When alpha-BiI is calculated with HSE06@PBE, the calculated bandgap energy is 0.95 eV. Experiment gives it a band gap of 0.17 eV (roughly, a direct gap, at 80 K, by angle-resolved photoemission, on a single crystal).

When BiSbTe3 (R3m) (-1.5% uniaxial strain parallel to [11-20]) is calculated with PBE+D3(BJ), the energy difference ΔE with respect to the unstrained lattice is 1.289 meV/atom and the tension-positive uniaxial stress is -0.776 GPa.

We ran SevenNet-0 (machine-learned potential) on CoPdSi2 (P21) (+2% equibiaxial strain in (001), other strain components zero) and found that its energy difference ΔE with respect to the unstrained lattice is 10.94 meV/atom and its mean in-plane stress (negative in compression) is 6.426 GPa.

We ran PET-OMat-S (machine-learned potential) on ordered Cd0.5Mg1.5SnO4 (Imm2) and found that its volume per atom is 12.6 Å^3/atom.

When Ag2S (Cmcm) is calculated with MACE-MPA-0 (machine-learned potential) (remark: doubtful: it relaxed to a cell whose proportions differ from the given one's by over 8%; without LO-TO splitting), the highest optical phonon frequency at Γ is 319 cm^-1.

We ran GGA-PBE on Co2FeMnNi4 (Pmm2) (-1% uniaxial strain parallel to [100]) and found that its near-Fermi-level density of states (DOS, window half-width ≈ 0.2 eV) is 0.982 states/eV per atom, its spin polarization ratio near the Fermi energy is -28.13 %, its largest local spin magnetic moment μ_spin is 3.045 Bohr magnetons, its energy difference ΔE with respect to the unstrained lattice is 0.634 meV/atom and its tension-positive uniaxial stress is -1.343 GPa.

We ran rev-vdW-DF2 on AlB2-type ScB2 (P6/mmm) and found that its enthalpy of formation is -0.90 eV/atom. When it is measured, the formation enthalpy is -63.3 kcal/mol (298 K).

We ran GGA-PBE on a two-dimensional structure of CrTe2 (remark: not the ground state) and found that its magnetic moment per atom is 0.79 μB per atom.

We ran GGA-PBE on AlB2Mn2 MAB phase and found that its lattice constant a is 2.891 Å, its b-axis lattice constant is 11.08 Å, its c-axis length is 2.830 Å, its density is 5.808 g cm⁻³ and its mean nearest-neighbour distance is 2.006 Å. In experiments on it, a = 2.919, b = 11.06, c = 2.901 Å (orthorhombic Fe2AlB2-type MAB phase, ceramic, XRD Rietveld refinement, on the paper's own axes).

When C4Ta2WZr (Cmmm) (+3% equibiaxial strain in (010), other strain components zero) is calculated with GGA-PBEsol, the near-Fermi-level density of states (DOS, window half-width ≈ 0.2 eV) is 0.335 states/eV per atom.

We ran PBE0@PBE on KBBF (BBe2F2KO3) and found that its calculated bandgap energy is 8.55 eV. Experiment gives it an optical gap of 8.45 eV (UV absorption edge).

We ran LAK on CNZr3 (R3c) and found that its near-Fermi-level density of states (DOS, window half-width ≈ 0.2 eV) is 0.733 states/eV per atom.

We ran GGA-PBE on CuInO2 (P3m1) ((0001) in-plane biaxial strain of -2.25%) and found that its lattice constant a is 3.398 Å, its c-axis length is 5.636 Å, its density is 6.197 g cm⁻³, its mean nearest-neighbour distance is 2.066 Å, its shortest Cu–neighbor distance in the first coordination shell is 2.000 Å and its longest Cu–neighbour distance in the first coordination sphere is 2.278 Å.

We ran PET-OMat-S (machine-learned potential) on ordered AlP0.5Sb0.5 (R3m) and found that its volume per atom is 25.3 Å^3/atom.

When AlB5N4P2 (P3m1) is calculated with MACE-MPA-0 (machine-learned potential) (remark: doubtful: it includes the strain energy of another functional's geometry), the enthalpy of formation is -0.08 eV/atom.

When Bi2O6RuTi (Pmm2) is calculated with r²SCAN (remark: doubtful: it includes the strain energy of another functional's geometry), the enthalpy of formation is -1.63 eV/atom.